Simulation summary

ωB97M-V//ωB97X-D3(BJ) predicts that gaseous Hdmpd (name: 2,4-dimethyl-1,3-pentadiene) has an energy of the relaxed cation relative to the cation at the neutral geometry of -0.48 eV.
a mean-field microkinetic model on r2SCAN+rVV10//rev-vdW-DF2 (worse than guessing on published processes) predicts that thermal ALD growth of Mo on Mo(110) with Mo((CH3)3CN)2Cl2 in the first half-cycle and Zn(C2H5)2 in the second (doses: 10 Pa for 2 s then 100 Pa for 10 s, with 5 s purges) (remark: this model missed its lab check; the model has no sink for the precursor's carbon, so any that stays limits growth; no growth of Mo, with solid C favoured; that may be false, as this functional puts deposition too far uphill) has a net Mo gain per ALD cycle at a substrate temperature of 300 °C of 0.00 atoms/nm² and a net Mo gain per ALD cycle at a substrate temperature of 400 °C of 0.00 atoms/nm².
RPBE//rev-vdW-DF2 gives breakdown of COH already adsorbed on platinum (111) into OH* and adsorbed C a barrier height from the adsorbed reactant to the transition state of 2.16 eV.
HSE06 ΔSCF on r2SCAN+rVV10 geometries predicts that a surface N atom (bonded to H and Si, and to Hf of the adsorbate; accepting an H bond from N; 0.1 Å above the adsorbate-free surface's top heavy atom) beside the adsorbed product of the step N-Hf(NH2)(NMe2)2* + NH3 → N-Hf(NH2)2(NMe2)* + HNMe2 (earlier: Hf(NMe2)4 binds at N-H and loses NMe2 as HNMe2, then NH3 replaces the grafted group's NMe2 with NH2, releasing HNMe2) on β-Si3N4(0001) with 6.0 NH2 and 6.0 NH per nm² (coverage 0.67 per nm²) (remark: its lab check passed, but had no case like this; the product may have lower forms) has a BE(N 1s) relative to E_vac of the surface prior to adsorption (single-line experimental calibration) of 400.21 eV and a N 1s core-level shift with respect to the substrate line of -0.22 eV.
DFT-PBEsol predicts that Mn at the coincidence interface of Ir(111) with O-terminated α-quartz SiO2(0001) (one solute atom per 0.83 nm², matched at 13:4 surface cells, rotated by 13.9°, SiO2 strained by -0.4% and -0.4%) (remark: not checked against measurements; an idealized interface, with no sites tried inside the SiO2; the partner has distorted; a lower, rearranged form isn't counted) has a solute segregation energy to the lowest-energy site from a substitutional site in bulk Ir (negative if bound) of -0.95 eV.
DFT-r2SCAN gives the CoSi2/H/CoSi2 stack (fluorite (111) leads, both Si-terminated, 8.2 H atoms/nm²) (aligned leads with parallel close-packed rows, layers given bottom to top) (remark: an idealized interface) an areal Bader charge density of the H of -3.6 e/nm².
optB88-vdW//rev-vdW-DF2 predicts that the reaction iPr-dad* → CH3CH(CH3)NCHCHNC(CH3)CH3* + H* on Al/Co-terminated CoAl(110) (iPr-dad: 1,4-diisopropyl-1,4-diazabutadiene) (remark: not checked against measurements) has a ΔrE for separately adsorbed species of -0.04 eV.
DFT-r2SCAN gives Co substituting for Ni at the Σ3 (112)[1-10] symmetric tilt grain boundary in CsCl-type NiAl (solute coverage 1.24 atoms/nm²) (remark: the solute's site lies off the boundary plane; the functionals differ on the solute's moment) a m_Co, magnetic moment of the Co solute of 1.11 Bohr magnetons.
r2SCAN+rVV10 predicts that the reaction HCOOH → O2CH* + H* (by O-H scission, with the H going to the surface's N) on bare TiN(100) (1.16 nm² cell) has a dTS(H–N) of the bond formed in the reaction of 1.43 Å, an O–H separation at the saddle point for the bond that breaks of 1.12 Å, a lower limit of the transition-state imaginary frequency of 138 cm⁻¹ and a zero-point correction to the TS energy referenced to the separated reactants of -0.07 eV.
LAK on r2SCAN geometries gives an O atom (bonded to 1 In and 2 Ga; 3.18 Å from the defect) at an O vacancy (charge 0; the missing O was bonded to 2 In and 1 Ga; nearest metals In at 1.5 Å, Ga at 1.7 Å, In at 2.5 Å, Zn at 3.2 Å and In at 3.5 Å) in low-density a-InGaZnO4 (ρ = 5.53 g/cm³) (remark: such values missed their lab check; a learned potential made the glass) a ¹⁷O quadrupolar coupling constant C_Q of 4.73 MHz.
r2SCAN with HSE06 band edges + a polaron self-interaction correction predicts that an Ag_Sc center in ScAl7N8 (Cm, no. 8) (chemically ordered alloy) (remark: such peaks were too low in GaN) has a peak photon energy emitted if electron capture by the -1 charge state is radiative of 1.81 eV.
optB86b-vdW on r2SCAN geometries predicts that vacancy-assisted Al migration in RuTi (Pm-3m, no. 221) (Ru sublattice, paired with V_Ru, rich limits at the elemental references or the onset of spontaneous vacancy formation, other compounds not considered) (remark: the same calculation in r2SCAN missed its lab check; a structure wasn't relaxed in its final electronic state; an upper bound; diffusion in real samples may be far faster) has a Ru-rich activation energy for diffusion via equilibrium vacancies of 6.73 eV and a Ti-rich activation energy for diffusion via equilibrium vacancies of 5.20 eV.
RPBE//r2SCAN+rVV10 predicts that the reaction SiH2Cl* → SiHCl* + H* (decomposition of an adsorbed fragment; the group's H moves to a surface Si atom that is two bonds from its site, and its Si atom bonds to a surface Ge atom that is two bonds from its site) at the two atoms of one dimer (Si-SiH2Cl and Si-Cl) on otherwise clean Si0.5Ge0.5(001)-2×1, strained to the lattice of Si (−2.0%) (2.36 nm² cell) (remark: not checked against measurements; a state with two lone dangling bonds may have a lower, spin-polarized form; one random arrangement of the alloy) has a reaction energy (ΔE_rxn) of 0.03 eV.
DFT-HSE06 predicts that the Ga_Si–H_i center in alpha-quartz silicon dioxide (P3_221, no. 154) (spin magnetic moments of 1 and 0 μB in charge states -1 and -2, respectively, metastable in charge state -1) (remark: one charge is never the lowest (negative U); the pair isn't bound at some charges; such values missed their lab check) has a structural relaxation energy of the q = -1 state from the atomic positions of the q = -2 state of 2.43 eV and a structural relaxation energy of the q = -2 state from the atomic positions of the q = -1 state of 2.55 eV.
HSE06 at r2SCAN's lattice gives C on O's site next to Sr on Hf's site in HfZrO4 (Pc) (polar orthorhombic phase, Hf and Zr in alternate (001) planes, charge +4, at a 3-fold site of O, C1 symmetry, local vibrational mode: the 3rd highest of 5, mostly of atoms other than the defect's C) (remark: its lab check passed, but had no case like this; the structure changed as it relaxed) an ω_harm of 1144 cm⁻¹.
LAK on r2SCAN geometries predicts that an O atom (bonded to 1 In, 1 Ga and 2 Zn; 3.16 Å from the defect) at interstitial H (charge -1; as a hydroxyl; nearest metals Zn at 2.2 Å, In at 2.4 Å, In at 2.6 Å, In at 2.7 Å and Ga at 3.0 Å) in amorphous mixed oxide of indium, gallium and zinc in the atomic proportions 3:1:2 (remark: such values missed their lab check; a learned potential made the glass; metals trap two of the electrons, and in HSE06 such forms are almost never as stable as charge +1) has a ¹⁷O quadrupolar coupling constant C_Q of 1.78 MHz.
LAK on r2SCAN geometries gives an O atom (bonded to 2 In and 1 Ga; 3.12 Å from the defect) at an O vacancy holding one H (charge -1; as H on metal; the missing O was bonded to 1 In and 2 Ga; nearest metals Ga at 1.8 Å, Ga at 1.8 Å, In at 2.1 Å, Ga at 3.6 Å and Ga at 3.6 Å) in amorphous mixed oxide of indium, gallium and zinc in the atomic proportions 2:3:1 (remark: such values missed their lab check; a learned potential made the glass; it may ionize in a larger cell; metals trap two of the electrons, and in HSE06 such forms are almost never as stable as charge +1) a ¹⁷O quadrupolar coupling constant C_Q of 5.28 MHz.
RPBE//rev-vdW-DF2 gives the reaction C6H6* → cyclo[CCHCHCHCHCH]* + H* on Al-terminated γ-TiAl(110) a transition-state level on the energy profile, with the gas-phase reactant as zero of 1.59 eV.
RPBE gives ScGe (Cmcm) (axes c < a < b) a unit cell dimension a of 4.066 Å, a length of lattice vector b of 10.226 Å and a unit-cell parameter c of 3.820 Å. In experiments on ScGe (Cmcm), a = 4.007, b = 10.06, c = 3.762 Å (powder, diffraction, on the paper's own axes).
DFT-r2SCAN predicts that a Ga atom (bonded to 4 O; 2.19 Å from the defect) at an O vacancy (charge +2; the missing O was bonded to 1 In and 2 Ga; nearest metals Ga at 1.8 Å, Ga at 2.2 Å, In at 2.7 Å, Ga at 3.5 Å and Ga at 3.5 Å) in In-Ga-O in the amorphous phase (In:Ga at. ratio 1:2) (remark: such values missed their lab check; a learned potential made the glass; includes a lasting rearrangement of the glass) has a quadrupole interaction constant C_Q of the ⁷¹Ga nucleus of 22.1 MHz and an EFG asymmetry parameter η of 0.32.
CCSD(T)//ωB97X-D3(BJ) predicts that the gas-phase dissociation GeH2(thf) → GeH2 + THF (thf: tetrahydrofuran) (remark: not checked against measurements) has a bond dissociation energy at 0 K of 0.78 eV.
r2SCAN+rVV10 on rescaled r2SCAN geometries gives an O_i center in titanium trialuminide (I4/mmm, no. 139) (another low-energy site, O with 3 Al and 1 Ti neighbors, 1.61 Å from the nearest ideal Al lattice position) (remark: not checked against measurements) an E − E_ref (no ZPE, ref. = most stable site in r2SCAN, with O adjacent to 3 Al + 2 Ti) of 0.12 eV.
r2SCAN+rVV10 gives wurtzite-type Al0.75Sc0.25N substituted with zinc on 12.5% of the cation sites and compensating nitrogen vacancies on 4.17% of the nitrogen sites (zero stress, one Al30Sc12Zn6N46 special quasirandom structure (SQS)) a static k value perpendicular to the c-axis at fixed strain of 9.62 and a clamped static relative permittivity along the c axis of 13.70.
harmonic transition-state theory on optB88-vdW//rev-vdW-DF2 gives dissociation of adsorbed MoO2Cl2 into MoO2Cl* and Cl* on Si-terminated t-MoSi2(112) (tetragonal) (remark: the same calculation in rev-vdW-DF2 missed its lab check on barriers) a base-10 logarithm of the forward reaction rate constant in s⁻¹ at 200 °C of 10.5, a base-10 logarithm of the forward reaction rate constant in s⁻¹ at 300 °C of 10.9, a base-10 logarithm of the forward reaction rate constant in s⁻¹ at 400 °C of 11.2 and a base-10 logarithm of the reactive sticking coefficient at 300 °C of 0.0.